First-principles data

| crystal | space group | case | method | remark | result | experiment |
|---|---|---|---|---|---|---|
| Cd₂BeSeTe₂ | Imm2 | - | revTPSS | - | CBM effective mass 0.12 m_0 | - |
| ScNi₄Sb | F-43m | - | r2SCAN+rVV10 | doubtful: the average over energy may be far from the value at the Fermi level itself, and can even change the other way | electronic density of states near the Fermi level (within about 0.2 eV) 0.931 states/eV per atom | - |
| Al₂B | P-3m1 | - | PBEsol | without LO-TO splitting | top zone-centre optical mode 1037 cm⁻¹ | - |
| Ca₄Bi₂O | I4/mmm | - | PBEsol | doubtful | static dielectric constant 33 | - |
| NbAl | P2₁/m | - | r2SCAN+rVV10+SOC | - | cell volume per atom 17 Å³/atom | - |
| MgTiCuIn | P4mm | - | AM05 | - | electronic density of states near the Fermi level (within about 0.2 eV) 0.789 states/eV per atom; mean Fermi velocity ⟨v_F⟩ 2.700 10⁵ m/s | - |
| Zn5Se4Te | I-4m2 | -1% biaxial strain in the (100) plane | r²SCAN | - | softest optical mode frequency at q = 0 (negative if unstable) 48.00 cm⁻¹ | - |
| scheelite-type zirconium germanate | - | -0.8% biaxial strain in the (100) plane | r²SCAN | - | cell volume per atom 10 Å³/atom | unstrained ZrGeO4 (I41/a): volume = 10.41 Å³/atom (diffraction) |
| AgSbS | Pmn2₁ | on the lattice of CuSbS | HSE06 | without LO-TO splitting | top zone-centre optical mode 369 cm⁻¹ | - |
| SrRhZn | P-6m2 | - | HSE06 | - | electronic density of states near the Fermi level (within about 0.2 eV) 0.296 states/eV per atom; mean Fermi velocity ⟨v_F⟩ 8.704 10⁵ m/s; G_H 23.71 GPa; isotropic Young's modulus in the Voigt–Reuss–Hill (VRH) scheme 62.70 GPa; single-crystal elastic constant C11 110.8 GPa; single-crystal elastic constant C12 69.08 GPa | - |
| TaNb₂Pd₆Al₃ | Cmmm | - | LDA | doubtful: it includes the strain energy of another functional's geometry | enthalpy of mixing ΔH_mix from the P4/mmm end members NbPd₂Al and TaPd₂Al -0.715 meV atom⁻¹ | - |
| Hf₂ZrS₂Se₄ | C2/m | -3% biaxial strain in the (001) plane, other dimensions held | rVV10 | - | computed direct gap E_g,dir 0.473 eV | - |